First-principles data

Task: estimate the PBE result for the (110) facet of B2 nickel monoaluminide (Pm-3m, #221) (6.1 Å thick).
Answer: work function φ 4.63 eV
In experiments on it, the work function is 4.8 eV (single crystal, (110) face).

Task: estimate the PW91 result for a (001) film of TaC (about 9 Å thick).
Answer: work function φ 3.54 eV

Q: What does PBEsol give for the (110) facet of tetragonal Ir-Co-Al compound IrCoAl2 (P4/mmm, #123) (8.3 Å thick)?
A: The work function φ is 5.05 eV.

Task: estimate the PBE result for the (111) facet of L12 Cu3Au (10.7 Å thick).
Answer: work function φ 4.49 eV

Task: estimate the PBEsol result for the (100) facet of tetragonal yttrium cobalt germanide YCo2Ge2 (I4/mmm, #139) (3.9 Å thick).
Answer: work function φ 4.33 eV

Q: What does PBEsol give for the (100) facet of C38-type manganese aluminum germanide (3.8 Å thick)?
A: The work function φ is 4.53 eV.

Q: What does PBEsol give for the (0001) facet of hcp scandium (5.1 Å thick)?
A: The work function φ is 3.41 eV.
Experimentally, Sc (P63/mmc) has a work function of 3.5 eV.

Task: estimate the PBE result for a (100)-oriented slab of manganese phosphide (around 8 angstroms thick, outermost phosphorus swapped out for boron).
Answer: work function φ 4.77 eV

Task: estimate the PBE result for P substituting for S (site 1 of 3) in a sheet of HfZrS3Se (5.56% P) (remark: doubtful: the k-mesh, or the interpolation on it, may be too coarse).
Answer: work function φ 6.12 eV

Task: estimate the PBEsol result for the (110) surface of CoPd2Ni (Pmm2) (4.3 Å film).
Answer: work function φ 5.14 eV

Q: What does rev-vdW-DF2 give for a sheet of HfZrSe2Te2 (C2/m) (1 layer)?
A: The work function φ is 5.08 eV.

Task: estimate the SCAN result for Al substituting for Ti in a sheet of TiS2 (25% Al).
Answer: work function φ 6.82 eV

Q: What does PBE give for the (11-20) facet of hexagonal tantalum tungsten nitride TaW2N3 (P-6m2, #187) (8.7 Å thick)?
A: The work function φ is 4.43 eV.

Q: What does optB86b-vdW give for the (010) facet of monoclinic tungsten molybdenum indium arsenide WMoIn2As2 (C2/m, #12) (8.3 Å thick)?
A: The work function φ is 4.30 eV.

Q: What does PBEsol give for the (010) facet of orthorhombic palladium nickel silicide PdNiSi2 (Pmmn, #59) (6.6 Å thick)?
A: The work function φ is 4.85 eV.

Task: estimate the r²SCAN+rVV10 result for the (0001) facet of hexagonal Mg-Au compound Mg3Au (P6_3/mmc, #194) (8.5 Å thick).
Answer: work function φ 3.33 eV

Task: estimate the PBE result for the (110) facet of half-Heusler PtMgSb (11.2 Å thick).
Answer: work function φ 4.29 eV

Task: estimate the PBEsol result for the (100) facet of orthorhombic barium monosilicide (Cmcm, #63) (7.4 Å thick).
Answer: work function φ 3.09 eV

Q: What does LDA give for the (10-10) facet of trigonal Pt-Al compound Pt2Al3 (P-3m1, #164) (7.3 Å thick)?
A: The work function φ is 4.60 eV.

Task: estimate the PBE result for the (110) surface of rock-salt CdS (Fm-3m) (9.5 Å film).
Answer: work function φ 4.89 eV
In experiments on CdS (P63mc), the work function is 4.7 eV.

Q: What does PBE give for a substitutional B dopant in a sheet of carbon (1.85% B-doped) (remark: doubtful: the k-mesh, or the interpolation on it, may be too coarse)?
A: The work function φ is 4.60 eV.

Q: What does LDA give for a free-standing 2D crystal of rhombohedral yttrium monochloride (R-3m, #166) (1-layer-thick film)?
A: The work function φ is 5.05 eV.

Q: What does rev-vdW-DF2 give for a free-standing 2D crystal of rhombohedral GeBiSbTe4 (R3m, #160) (number of layers: 2) (remark: doubtful)?
A: The work function φ is 4.48 eV.

Task: estimate the PBE+SOC result for a sheet of ZrTiSe4 (P2/m) (3 layers).
Answer: work function φ 5.37 eV